First-principles data

HSEsol gives CdBrCl (No. 164) a theoretical VBM–CBM gap of 4.23 eV.

r²SCAN+D4 gives (PCl$_{4}$)(ClO$_{4}$) (No. 82) an enthalpy of formation of -0.46 eV/atom.

Experimentally, NiI2 (R-3m) has a cohesive energy of 2.48 eV per atom (heats of formation). Experimentally, NiI2 (hexagonal, R-3m) has a density of 5.83 g/cm³. r²SCAN+rVV10 gives nickel iodide (NiI$_{2}$) (No. 62) a crystallographic density D$_{x}$ of 6.04 g cm⁻³, a formation energy ΔE$_{cp}$ relative to the most competing phases of 36 meV/atom and a cohesive energy per atom of 2.91 eV/atom.

When OsB2 (Pmmn) is measured, the density is 12.83 g/cm³ (orthorhombic, theoretical density from lattice). DFT (r2SCAN) predicts that orthorhombic osmium diboride (No. 59) has a crystallographic density D$_{x}$ of 12.82 g cm⁻³, a formation energy ΔE$_{cp}$ relative to the most competing phases of -4 meV/atom, a cohesive energy per atom of 7.07 eV/atom and a D(E$_{F}$) of 0.18 per eV per atom.

DFT (r2SCAN) gives LaNiRuSi$_{2}$ (No. 119) a rigidity modulus of 78 GPa and a modulus of elasticity of 194 GPa.

When TiO2 (P21/c) is measured, the volume is 8.68 Å³/atom (diffraction). DFT (LDA) predicts that baddeleyite-type titanium dioxide (No. 14) has a cell volume per atom of 9.3 Å^3/atom.

DFT (r2SCAN) gives lithium scandate (LiScO$_{2}$) (No. 166) a bulk modulus B$_{0}$ of 117 GPa.

DFT (PBE) predicts that Hf2Ir6B (Fm-3m) has an enthalpy of formation of -0.84 eV/atom.

DFT (r2SCAN) predicts that Sr(BF$_{4}$)F (No. 4) has an enthalpy of formation of -3.61 eV/atom.

r²SCAN+rVV10 gives Rb$_{2}$Te$_{2}$ (No. 139) a total magnetic moment per atom of 0.00 μB per atom.

r²SCAN+D4 gives CdXe$_{2}$Br$_{2}$ (No. 166) a crystallographic density D$_{x}$ of 4.47 g cm⁻³ and a formation energy ΔE$_{cp}$ relative to the most competing phases of 17 meV/atom.

hybrid DFT (HSE06) gives Ca$_{2}$Zn$_{2}$SnN$_{4}$ (No. 166) a theoretical E$_{g}$^dir of 1.98 eV.

DFT (r2SCAN) predicts that Ru$_{8}$B$_{7}$P (No. 38) has an enthalpy of formation of -0.34 eV/atom.

PBE against the same structure gives Sr$_{2}$LuSbO$_{6}$ (No. 225) (compare: structure) an energy with respect to the lower-energy polymorph reported for the trial (PBE) of 42 meV/atom.

Measurements on YNbO4 (C2/c) find an optical gap of 4.4 eV (at an unstated temperature, from Tauc plots of transmittance, on a single crystal). DD-r²SCANH with spin-orbit coupling predicts that M-yttrium niobate has a theoretical VBM–CBM gap of 6.11 eV.

an optimally tuned hybrid (PBE-based) gives CsLu$_{2}$F$_{7}$ (No. 65) a tuned fraction of short-range exact exchange of 45.3 % and a spread Ω of the Wannier function used in the optimal tuning of 0.59 Å².

DFT (r2SCAN) predicts that yttrium indium oxide (YInO$_{3}$) (No. 62) has an enthalpy of formation of -2.82 eV/atom.

DFT (r2SCAN) gives Zr$_{3}$NiC$_{4}$ (No. 71) an enthalpy of formation of -0.51 eV/atom.

r²SCAN linear response predicts that Fe$_{2}$AlB$_{2}$ MAB phase (transition: Curie) has a mean-field T$_{C}$ from linear-response exchange parameters of 891 K, a Curie-Weiss temperature from linear response of 891 K and a magnon band width W$_{mag}$ (linear-response method) of 791 meV.

DFT (PBE) predicts that LiCa2Si3 (Fmmm) has a crystallographic density D$_{x}$ of 2.23 g cm⁻³, a formation energy ΔE$_{cp}$ relative to the most competing phases of 25 meV/atom, a cohesive energy per atom of 3.62 eV/atom and a D(E$_{F}$) of 0.23 per eV per atom.

Experiment gives PtBr2 (phase not stated) a formation enthalpy of -82 kJ/mol (298 K). r²SCAN+rVV10 predicts that platinum(II) bromide (PtBr$_{2}$) (No. 88) has an enthalpy of formation of -0.20 eV/atom.

r²SCAN+rVV10 gives AcAlF$_{6}$ (No. 132) a cell volume per atom of 13.2 Å^3/atom.

Measurements on HgS (P3121) find a band gap of 2.0 eV (red form). r²SCAN+rVV10 predicts that mercury sulfide (HgS) (No. 62) has a theoretical E$_{g}$^dir of 2.25 eV.

hybrid DFT (HSE06) gives olivine-type lithium lutetium silicate a cell volume per atom of 11.7 Å^3/atom.